HSE predicts that C₄TaV₅ (P4/m, No. 83) has a volume of 9.6 Å3/atom. GGA-PBEsol predicts that Ge₄Ru₄Zr₃ (Immm, No. 71) has a volume of 16.2 Å3/atom. PET-OMat-S+D3(BJ) (machine-learned potential) predicts that In2PAs (R-3m) has a volume of 27.4 Å3/atom. GGA-PBEsol predicts that Cd₂Mg₂S₅Zn (Imm2, No. 44) has a volume of 22.7 Å3/atom. N12 predicts that O₁₀P₂TaV (P4mm, No. 99) (at p = 4 GPa) has a volume of 11.1 Å3/atom. GGA-PBEsol predicts that Al₅As₃Ga₂P₄ (R3m, No. 160) (+1% equibiaxial strain in (10-10)) has a volume of 21.7 Å3/atom. GGA-PBEsol predicts that Ag₃Co₃CuPt (P-4m2, No. 115) has a volume of 13.5 Å3/atom. PET-OMat-S (machine-learned potential) gives ClCs₂I₃Mg (Immm, No. 71) a volume of 43.3 Å3/atom. r²SCAN gives AsLa₃S₃ (P2₁/m, No. 11) a volume of 29.2 Å3/atom. MACE-MPA-0 (machine-learned potential) predicts that La2Rh4PdBi3 (P-4m2) has a volume of 22.5 Å3/atom. r²SCAN gives spinel MgO₄Ti₂ a volume of 10.8 Å3/atom. TPSS predicts that Pb2RuTaO6 (P4/mmm) (at 5 GPa) has a volume of 12.6 Å3/atom. r²SCAN gives tetragonal IrTi (uniaxially strained by -1.6% along [001]) a volume of 14.8 Å3/atom. As measured, unstrained IrTi (P4/mmm) has a volume of 15.21 Å³/atom (diffraction). SevenNet-l3i5 (machine-learned potential) gives Ga₂Ru (Fddd, No. 70) (-0.5% equibiaxial strain in (001)) a volume of 14.4 Å3/atom. LDA gives In₂SSe (P-3m1, No. 164) a volume of 26.3 Å3/atom. GGA-PBEsol predicts that Al₇As₇InP (Cm, No. 8) (+3% equibiaxial strain in (100)) has a volume of 24.2 Å3/atom.